1. amorphous SiO2 with 4.1 OH per nm², I atom (bonded to Ti; accepting an H bond from O; one of 2 alike) of intact adsorbed TiI4, coverage 0.69 per nm²: r²SCAN ΔSCF on r²SCAN+rVV10 geometries (remark: not checked against measurements; one small patch, and a learned potential made the glass; the surface is metastable, as it has a lower form) core-level I 3d5/2 binding-energy shift (relative to I bonded to Ti in gaseous titanium tetraiodide) -1.40 eV, initial-state part of the I 3d5/2 shift (relative to I bonded to Ti in gaseous titanium tetraiodide) -0.76 eV, final-state (screening) part of the I 3d5/2 shift (relative to I bonded to Ti in gaseous titanium tetraiodide) -0.64 eV
2. amorphous mixed oxide of indium, gallium and zinc in the atomic proportions 1:2:1, O atom (of a hydroxyl; neighbours In at 2.21 Å (which has 6 O), In at 2.25 Å (5 O); H at 0.977 Å; 0.98 Å from the defect) at interstitial H (charge +1; as a hydroxyl; nearest metals Ga at 2.4 Å, In at 2.6 Å, In at 2.7 Å, In at 2.9 Å and In at 3.0 Å), 1 eV line broadening, absolute energy scale set by the measured peak of ZnO: LAK with a full core hole on r²SCAN geometries (remark: such values missed their lab check; a learned potential made the glass) O K-edge absorption threshold (taken at a cross-section of 0.25 Mb) 533.16 eV, O K-edge XAS centroid (528–548 eV) 539.14 eV, O K-edge NEXAFS peak position (1st of 2) 534.8 eV, E_peak (O K-edge XAS, 2nd of 2 peaks) 538.7 eV
3. Ir(111)-(2×2) with 0.25 ML of O in fcc sites, Cl atom (in ClSi; bonded to Si) of reacted SiH3Cl (split into ClSi (on Ir and O), 2 × H (on Ir) and OH (with O from the slab, with no bond to the surface)), at a coverage of 0.98/nm²: PBEsol ΔSCF on r²SCAN+rVV10 geometries (remark: its lab check passed, but had no case like this; other products may be lower) Cl 2p3/2 core-level binding energy (CLBE, Fermi-level reference, aligned to one measured peak) 198.76 eV
4. clean (100)-oriented TiN surface, reaction [C4H7O]* + Mo(cht)(CO)3 → [C4H7O]Mo(cht)(CO)2* + CO (Mo(cht)(CO)3 = tricarbonyl(cycloheptatriene)molybdenum) at a full inhibitor layer of butanal (bound by butanal → C4H7O* + ½ H2; 5.6 per nm²), less one molecule per cell,, A = 1.78 nm² per cell: optB88-vdW//r²SCAN+rVV10 (remark: not checked against measurements; the separated products may be too high) overall reaction energy, separated reactants to separated products 1.53 eV
5. Cl substituting for one Ti atom at a depth of 3.8 Å in Si/Ti-terminated Ti5Si3(0001): r²SCAN+rVV10 on rescaled rev-vdW-DF2 geometries (remark: the same calculation in rev-vdW-DF2 missed its lab check on pure metals; the slab may have a lower magnetic state) Cl-for-Ti substitutional energy with μ(Cl) = E(HCl, gas) − ½E(H2, gas) and μ(Ti) = E(solid Ti) per atom 4.83 eV
6. interstitial O2 molecule in 2:1:3 amorphous In-Ga-Zn oxide (ratio In:Ga:Zn), site beside a cavity, triplet O2 when q = 0, no metal–O bond at either end, n-type limit with E_F at the CBM, vs. O2 gas: HSE06 (remark: a learned potential made the glass; not checked against measurements, and a related check on crystals missed; without dispersion; one site in one model) charged-state formation energy (q = 0) 0.75 eV, charged-state formation energy (q = -1) 0.58 eV, charged-state formation energy (q = -2) 0.01 eV
7. the gas-phase dissociative electron attachment e⁻ + SnMeBr → SnBr⁻ + CH3: PBE0-D3(BJ)//ωB97X-D3(BJ) (remark: not checked against measurements) 0 K thermochemical limit for the reaction 0.85 eV
8. the gas-phase dissociative electron attachment e⁻ + AsH2(OEt) → AsH(OEt)⁻ + H: PBE0-D3(BJ)//ωB97X-D3(BJ) (remark: not checked against measurements) 0 K thermochemical limit for the reaction 1.90 eV
9. missing oxygen atom in amorphous In-Ga-Zn oxide with In, Ga and Zn in the atomic ratio 1:1:2, site average, O bonded to 1×Ga + 2×Zn: r²SCAN (remark: a learned potential made the glass; not checked against measurements) E − ⟨E⟩ over O sites at q = +2 0.05 eV
10. beta-Si3N4 in P63/m: r²SCAN+rVV10//rev-vdW-DF2 (remark: not checked against measurements; has imaginary modes) ΔE_f -1.33 eV per atom [observed: formation enthalpy -828 kJ/mol (powder, 298.15 K, fluorine combustion calorimetry)]
11. clean Al(111) surface with adsorbed C6H5NH2, 0.91 intact molecules per nm²: rev-vdW-DF2 shortest interfacial N-Al bond, adsorbate N to substrate Al 2.22 Å
12. calcium-doped ZnO, hexagonal BN-like polymorph with planarity enforced, 4.17% cation-site doping, zero external stress, random alloy modelled by one Zn46Ca2O48 SQS: r²SCAN+rVV10 (remark: not checked against measurements) ΔE relative to wurtzite 100.4 meV per formula unit
13. CH4 adsorbed on Si0.5Ge0.5(100) with OH on the Si and H on the Ge of each dimer, on alternate sides of the row, 0.82 intact molecules per nm²: rev-vdW-DF2//r²SCAN+rVV10 (remark: not checked against measurements; one random arrangement of the alloy) ΔE_ads (negative means binding) -0.14 eV
14. AlH(N(CH3)3) on Pt(111): optB88-vdW//rev-vdW-DF2 (remark: the same calculation in rev-vdW-DF2 missed its lab check; a pose with a barely broken bond is lower; some starts fell apart, so it may be short-lived) formation energy ΔE_f with respect to solid aluminum and gaseous CH4, NH3 and H2 -0.90 eV
15. surface dissociation step NHNH(ad) → 2 NH(ad) on ruthenium(10-11): RPBE//rev-vdW-DF2 (remark: not checked against measurements) ΔE_r (each adsorbed species calculated separately) -1.67 eV
16. the gas-phase reaction Ti(iPr)4 → TiH(iPr)3 + propene: r²SCAN-D4//PBE0-D3(BJ) (remark: not checked against measurements; the saddle lies below the separated products) ΔH^‡(298 K), single step 119.3 kJ mol⁻¹